Simulation summary

Hf₂O₉Pb₃Zr (space group #25); DFT-r2SCAN (remark: without LO-TO splitting); highest Γ-point phonon frequency 728 cm⁻¹
Ni7Ge2Si2 (space group P3m1); DFT-PBE (remark: doubtful: it includes the strain energy of another functional's geometry); E_f -0.3 eV/atom
CdIMnP (space group #8), under biaxial strain of +2% in the (001) plane; DFT-PBEsol; density of states within about 0.4 eV of the Fermi energy 0.403 states/eV per atom; maximum spin magnetic moment on a single atom 3.235 μB; strain energy 1.999 meV atom⁻¹; mean biaxial stress (tension positive) 0.616 GPa
BeSe (space group #136); GFN1-xTB (tight binding); average volume per atom 18 Å³ per atom
Hf₂KO₆Y (space group #38); DFT-r2SCAN; E_f -3.6 eV/atom
Sn3S4Se2 (space group P3m1), +2.4% biaxial strain in the (0001) plane; PBE+D3(BJ); average volume per atom 24 Å³ per atom
MoN₂Zr (space group #187), under biaxial strain of +0.5% in the (0001) plane; DFT-PBEsol; lattice parameter a 2.951 Å; lattice parameter c 5.806 Å; crystallographic density D_x 8.159 g/cm³; average nearest-neighbour interatomic distance 2.195 Å; min. Mo–1NN distance 2.149 Å; largest Mo–ligand distance in the first coordination shell 2.149 Å
MoPt₂Si₃ (space group #26); DFT-r2SCAN; E_f -0.6 eV/atom
orthorhombic Ca₂Si; DFT-PBEsol; lattice parameter a 7.464 Å; unit cell dimension b 4.790 Å; lattice parameter c 8.941 Å; crystallographic density D_x 2.249 g/cm³; average nearest-neighbour interatomic distance 3.000 Å; min. Ca–1NN distance 2.957 Å; vs measured: a = 7.691, b = 4.817, c = 9.048 Å (powder, diffraction, on the paper's own axes), density 2.17 g/cm³ (PbCl2 type)
BaCaO₆Zr₂ (space group #123), constrained to the BaSrZr₂O₆ lattice; SevenNet-l3i5 (machine-learned potential); bulk modulus K 145 GPa
O₈Sc₂TaV (space group #82); r²SCAN+rVV10; average electron effective mass 3.43 m_e
I₃In₄Sb₃ (space group #10), under biaxial strain of -1.5% in the (001) plane; DFT-PBEsol; lattice parameter a 7.178 Å; unit cell dimension b 4.566 Å; lattice parameter c 9.891 Å; crystallographic density D_x 6.174 g/cm³; average nearest-neighbour interatomic distance 2.909 Å; min. I–1NN distance 2.895 Å
In2GaAlS6 (space group R3); DFT (LDA); average electron effective mass 0.08 m_e
BGaP₂ (space group #115); GW (G0W0 from LDA); calculated bandgap energy 1.3 eV
Be5S4Te (space group I-4m2); DFT-PBE; E_f -0.9 eV/atom
Al₃AsP₂ (space group #156), +6.75% [11̄00]/[112̄0] shear strain; GFN1-xTB (tight binding); strain energy 11.67 meV atom⁻¹; shear stress τ 2.574 GPa